First-principles data

We ran PBE+D3(BJ) on WMoS3Se [P3m1] and found that its volume per atom is 18 Å³ per atom.

We ran r2SCAN meta-GGA on anatase HfO2 (under biaxial strain of +1% in the (001) plane, other dimensions fixed) and found that its min. optical phonon freq. at Γ (imag. as negative) is 116.7 cm^-1.

We ran DFT (PBE) on Nb2O5 [Pmmn] (ε_biax = +1.2% in the (001) plane) and found that its maximum first-shell O–neighbour separation r_max is 2.248 Å and its out-of-plane strain normal to (001) is -0.695 %.

When RuCoNi2Si8 [P4mm] is calculated with DFT (PBEsol), the heat of formation is -0.5 eV per atom.

When Y2Sc2GaN5 [R3m] is calculated with PET-OMAD-S (machine-learned potential), the min. optical phonon freq. at Γ (imag. as negative) is 79.52 cm^-1.

We ran PBE+D3(BJ) on VSnTe4 [P2/m] and found that its theoretical density is 6.845 g/cm3, its mean nearest-neighbour distance is 2.730 Å, its unit-cell edge length a is 6.013 Å, its cell length b is 3.735 Å, its lattice parameter c is 7.372 Å and its lattice parameter β (conventional cell) is 94.85 degrees.

When GeSi3 [Imm2] is calculated with DFT (PBEsol), the min. optical phonon freq. at Γ (imag. as negative) is 70.74 cm^-1.

We ran SevenNet-0 (machine-learned potential) on In8P3As2Sb3 [Pm] and found that its Voigt–Reuss–Hill shear modulus is 13.72 GPa, its polycrystalline Young's modulus (Hill) is 37.00 GPa, its Poisson's ratio (Voigt–Reuss–Hill average) is 0.348, its hardness (Vickers, empirical estimate) is 2.072 GPa, its longitudinal acoustic velocity (polycrystalline average) is 3.386 km/s and its transverse sound velocity vt of the polycrystalline aggregate is 1.634 km/s.

When WRu [P4/mmm] is calculated with DFT (PBEsol), the volume per atom is 15 Å³ per atom.

When alpha-PbO2-type MgH2 is calculated with DFT-LDA, the computed band gap Eg is 3.3 eV.

We ran PBE+U on Ba2VTeO6 [R-3m] and found that its volume per atom is 15 Å³ per atom.

We ran SCAN on Mn2OS [R-3m] and found that its net magnetization is 0.0 μB per atom.

When Cs2HfCl3I3 [R3m] is calculated with PW91 (remark: doubtful), the electron band mass is 2.08 m0.

We ran PBE+D3(BJ) on HfZrF8 [C222] and found that its static k value is 10.

We ran GW (G0W0@PBE) on cubic CdF2 (P = 4 GPa) and found that its computed direct gap Eg,dir is 6.263 eV. In experiments on CdF2 (Fm-3m) at ambient pressure, the smallest direct gap is 8.4 eV.

When Y2ScAlO6 [P-6m2] is calculated with r2SCAN meta-GGA, the heat of formation is -3.7 eV per atom.